DFT results

[r²SCAN+rVV10] trigonal BaSi2 [P-3m1]: bulk elastic modulus = 57 GPa [expt.: BaSi2 (Pnma): bulk modulus = 27.94 GPa (powder, high-pressure X-ray diffraction)]
[r²SCAN+D4] Bi20 Se3 [P-3m1]: enthalpy of formation = -0.08 eV/atom
[r2SCAN] ordered Mg0.75Zn0.25O [I4/mmm]: shear modulus of elasticity = 118 GPa, Young's modulus E = 289 GPa
[r2SCAN] ThAuIn [F-43m]: theoretical density = 11.02 g cm⁻³, decomposition energy (negative if stable) = -72 meV/atom, cohesion energy = 4.63 eV/atom